crystal, symmetry, system, theory, largest spin moment on one atom [μB], experimental value
Pb2ZrRuO6, Fm-3m, -, HSE06, 1.163, -
K2CoF4, Fmmm, -, PBE, 2.493, -
Nd2CuO4, "I4/mmm, #139", -, PBE, 2.885, "ordered moment = 1.3 μB (for Nd, 0.4 K, neutron diffraction)"
V2Fe2Al2O9, "P2, #3", -, PBE+U, 4.300, -
calcite-type MnCO3, -, -, r2SCAN, 4.259, "ordered moment = 5 μB (calcite, for Mn)"
CrAuO2, "R-3m, #166", 10 GPa, HSE03, 2.425, -
Na2YMnF7, "Imma, #74", -, r2SCAN, 4.600, -
Mn2IrCu, "C2/m, #12", -, PBE, 2.603, -